DFT results

We ran DFT-r2SCAN on Ag2HgPbS2TeSe (P1) (remark: without LO-TO splitting) and found that its highest zone-center phonon frequency is 269 cm⁻¹. We ran DFT-PBEsol on HgMg2S2Se (R3m) (remark: without LO-TO splitting) and found that its highest zone-center phonon frequency is 333 cm⁻¹. We ran DFT-r2SCAN on Ca4La4IrRu (I4/mmm) (remark: without LO-TO splitting) and found that its highest zone-center phonon frequency is 209 cm⁻¹. We ran DFT-PBEsol on TaW3 (Immm) (+1% biaxial strain in the (001) plane) (remark: without LO-TO splitting) and found that its highest zone-center phonon frequency is 213 cm⁻¹. When ordered Cs0.5K0.5Li2As0.5P0.5 (Pmm2) (on the lattice of CsRbLi4AsP) is calculated with DFT-r2SCAN (remark: without LO-TO splitting), the highest zone-center phonon frequency is 454 cm⁻¹. We ran DFT-PBEsol on Sc4InGaN6 (C2/m) (remark: without LO-TO splitting) and found that its highest zone-center phonon frequency is 623 cm⁻¹. We ran PET-MAD-S 1.6+D3(BJ) (machine-learned potential) on ordered Cd0.25Zn0.75Se0.5Te0.5 (Cm) (+3.6% biaxial strain in the (001) plane, other dimensions held) (remark: without LO-TO splitting) and found that its highest zone-center phonon frequency is 188 cm⁻¹. We ran DFT-PBEsol on Si (C2/m) (at 1 GPa) (remark: without LO-TO splitting) and found that its highest zone-center phonon frequency is 538 cm⁻¹. As measured, Si (diamond cubic, Fd-3m) at ambient pressure has a highest zone-centre phonon of 520 cm⁻¹ (single crystal, micro-Raman). We ran DFT-r2SCAN on Sn4Se3Te (R-3m) (+0.75% biaxial strain in the (0001) plane) (remark: without LO-TO splitting) and found that its highest zone-center phonon frequency is 153 cm⁻¹. We ran DFT-PBEsol on BeCd2ZnTe4 (R3m) (remark: without LO-TO splitting) and found that its highest zone-center phonon frequency is 465 cm⁻¹. When V2InN (P63/mmc) is calculated with MACE-MPA-0 (machine-learned potential) (remark: without LO-TO splitting), the highest zone-center phonon frequency is 392 cm⁻¹. We ran DFT-PBEsol on MgSb2O6 (P-31m) (remark: without LO-TO splitting) and found that its highest zone-center phonon frequency is 634 cm⁻¹. We ran DFT-r2SCAN on In3Al3Sb2As4 (P3m1) (-3% biaxial strain in the (11-20) plane, other dimensions held) (remark: without LO-TO splitting) and found that its highest zone-center phonon frequency is 395 cm⁻¹. We ran DFT-r2SCAN on TaCo2B2 (I4/mmm) (-0.75% biaxial strain in the (110) plane) (remark: without LO-TO splitting) and found that its highest zone-center phonon frequency is 691 cm⁻¹. When Ti3MnFe2 (P4/mmm) (at 8 GPa) is calculated with PET-OMat-S (machine-learned potential) (remark: without LO-TO splitting), the highest zone-center phonon frequency is 380 cm⁻¹. When In2BiSe (R-3m) is calculated with DFT-r2SCAN (remark: without LO-TO splitting), the highest zone-center phonon frequency is 115 cm⁻¹. We ran rVV10 on H4GeNCl3 (R3) (at 0.5 GPa) (remark: doubtful: it relaxed to a cell whose proportions differ from the given one's by over 8%; without LO-TO splitting) and found that its highest zone-center phonon frequency is 3274 cm⁻¹. We ran PBEsol+U+D4 on BaCaOS (P6_3mc) (remark: without LO-TO splitting) and found that its highest zone-center phonon frequency is 547 cm⁻¹. We ran DFT-PBEsol on Mg2CdZn3S6 (P3m1) (remark: without LO-TO splitting) and found that its highest zone-center phonon frequency is 404 cm⁻¹. We ran DFT-r2SCAN on ordered HgS0.125Se0.875 (P3m1) (remark: without LO-TO splitting) and found that its highest zone-center phonon frequency is 245 cm⁻¹. When ordered Cs2Si0.5Ge0.5S3 (Cm) (at 8 GPa) is calculated with DFT-PBEsol (remark: without LO-TO splitting), the highest zone-center phonon frequency is 605 cm⁻¹. We ran DFT-r2SCAN on Al3BN2P2 (P-4m2) (at 12 GPa) (remark: without LO-TO splitting) and found that its highest zone-center phonon frequency is 777 cm⁻¹. We ran DFT-HSE06 on AgAuTe2 (P3m1) (remark: without LO-TO splitting) and found that its highest zone-center phonon frequency is 149 cm⁻¹. When AuAg2Sn (P4/mmm) is calculated with HSE12+SOC (remark: without LO-TO splitting), the highest zone-center phonon frequency is 140 cm⁻¹.